{"formula": "MoNb2N3", "sg": "P63/mmc", "xc": "DFT (PBEsol)", "remark": "without LO-TO splitting", "highest-frequency Γ mode without LO–TO splitting [cm⁻¹]": 660}
{"formula": "orthorhombic AlGa3As3N", "sg": "#25", "xc": "DFT (PBEsol)", "electronic DOS in a window of about ±0.2 eV centered on the Fermi energy [states/eV per atom]": 0.044}
{"formula": "monoclinic LiH3S2", "sg": "#12", "xc": "HSE06+BSE", "binding energy of the lowest Q = 0 exciton [eV]": 1.026, "E_opt (first bright exciton) [eV]": 4.239, "589 nm refractive index with excitonic contributions included": 2.010}
{"formula": "monoclinic In6PSb3As2", "sg": "#5", "xc": "r2SCAN meta-GGA", "crystal density [g/cm^3]": 5.485, "mean distance to the closest neighbouring atom [Å]": 2.670, "unit-cell edge length a [Å]": 6.303, "unit cell dimension b [Å]": 18.83, "length of lattice vector c [Å]": 6.301, "conventional unit-cell parameter β [°]": 90.01}
{"formula": "Sr2CuRuFe2Si4", "sg": "C222", "xc": "MACE-MPA-0 (machine-learned potential)", "bulk elastic modulus [GPa]": 74}
{"formula": "rhombohedral AgMgCl3", "sg": "#148", "xc": "r2SCAN meta-GGA", "conduction-band effective mass [m0]": 0.36}
{"formula": "rhombohedral SnCuAsTe", "sg": "#160", "xc": "HSE06 hybrid DFT", "formation energy per atom [eV per atom]": -0.2}
{"formula": "trigonal Co5TiS6", "sg": "#162", "xc": "DFT (PBEsol)", "formation energy per atom [eV per atom]": -0.6}
{"formula": "monoclinic GaAuS2", "sg": "#9", "xc": "mTASK", "hole effective mass mh* harmonically averaged over directions [m0]": 0.450}
{"formula": "Cd4SSe2Te", "sg": "Cmmm", "xc": "SevenNet-l3i5 (machine-learned potential)", "remark": "without LO-TO splitting", "highest-frequency Γ mode without LO–TO splitting [cm⁻¹]": 183}
{"formula": "rhombohedral Ge2Sn7C", "sg": "#160", "xc": "HSE06 hybrid DFT", "formation energy per atom [eV per atom]": 0.4}
{"formula": "orthorhombic Al3Ga2N5", "sg": "#44", "xc": "r2SCAN meta-GGA", "calculated direct gap Eg,dir [eV]": 3.417, "experiment": "Al3Ga2N5 (alloy, P63mc): band gap 5.0 eV (film, 10 K, band-edge photoluminescence peak)"}
{"formula": "trigonal SnInRbBr6", "sg": "#149", "xc": "r2SCAN meta-GGA", "relative permittivity εr (electronic contribution, averaged over directions)": 3.302, "polarization-averaged long-wavelength refractive index": 1.817}
{"formula": "orthorhombic Zn4YCa", "sg": "#71", "xc": "r2SCAN meta-GGA", "lowest q = 0 optical phonon frequency ν_opt (minus sign if imaginary) [cm⁻¹]": -45.38}
{"formula": "tetragonal ZnZrSc", "sg": "#129", "case": "lattice fixed to that of ScZrAl", "xc": "DFT (PBEsol)", "bulk resistivity at room temperature [micro-ohm cm]": 61}
{"formula": "tetragonal TaSb2N3", "sg": "#123", "xc": "r2SCAN meta-GGA", "formation energy per atom [eV per atom]": 0.7}
{"formula": "rhombohedral BiCdBaBr", "sg": "#166", "xc": "DFT (PBEsol)", "bulk elastic modulus [GPa]": 31}
{"formula": "rock salt barium telluride", "case": "at 2 gigapascals", "xc": "BLYP", "conduction-band effective mass [m0]": 0.35}
{"formula": "monoclinic InAsS3", "sg": "#12", "xc": "r2SCAN+D3(BJ)", "formation energy per atom [eV per atom]": -0.4}
{"formula": "AlSb", "sg": "F-43m", "case": "+1.6% biaxial strain in the (110) plane", "xc": "r2SCAN meta-GGA", "cell volume per atom [Å^3/atom]": 30, "experiment": "unstrained AlSb (F-43m): volume 28.86 Å³/atom (diffraction)"}
{"formula": "CaSi2", "sg": "P6/mmm", "case": "on the lattice of BaSi2", "xc": "r2SCAN meta-GGA", "lowest q = 0 optical phonon frequency ν_opt (minus sign if imaginary) [cm⁻¹]": -200.0}
{"formula": "CsHgBrCl2", "sg": "P21/m", "xc": "DFT (PBEsol)", "formation energy per atom [eV per atom]": -1.2}
{"formula": "tetragonal In2ZnZr", "sg": "#123", "case": "at 1.5 gigapascals", "xc": "HSE06 hybrid DFT", "electronic DOS in a window of about ±0.2 eV centered on the Fermi energy [states/eV per atom]": 0.210, "Fermi-surface average of vF [10⁵ m/s]": 10.14}
{"formula": "rhombohedral Zn2CdBeSe4", "sg": "#160", "xc": "r2SCAN meta-GGA", "remark": "without LO-TO splitting", "highest-frequency Γ mode without LO–TO splitting [cm⁻¹]": 527}
{"formula": "L12 Rh3V", "case": "[111] axis strained uniaxially by -0.75%", "xc": "OFR2", "cell volume per atom [Å^3/atom]": 13, "experiment": "unstrained Rh3V (Pm-3m): volume 13.66 Å³/atom (diffraction)"}
{"formula": "tetragonal Zn2Cd2MgSe5", "sg": "#119", "xc": "HSE06 hybrid DFT", "formation energy per atom [eV per atom]": -0.9}
{"formula": "GaAlSb2", "sg": "Pmm2", "xc": "DFT-LDA", "bulk elastic modulus [GPa]": 57}
{"formula": "tetragonal ZnNbSc2", "sg": "#123", "xc": "DFT (PBEsol)", "lowest q = 0 optical phonon frequency ν_opt (minus sign if imaginary) [cm⁻¹]": 118.9}
{"formula": "monoclinic Al3Ir", "sg": "#13", "xc": "OFR2", "cell volume per atom [Å^3/atom]": 14}
{"formula": "tetragonal AgRhMg4", "sg": "#123", "xc": "r2SCAN meta-GGA", "formation energy per atom [eV per atom]": -0.3}
{"formula": "tetragonal strontium hafnate", "case": "+1.5% equibiaxial strain in (110), other strain components zero", "xc": "revTPSS", "calculated band gap [eV]": 4.0, "experiment": "unstrained SrHfO3 (cubic perovskite, Pm-3m): band gap 6.1 eV"}
{"formula": "tetragonal oxygen difluoride", "sg": "#141", "case": "at 2 gigapascals", "xc": "DFT-LDA", "calculated direct gap Eg,dir [eV]": 2.759}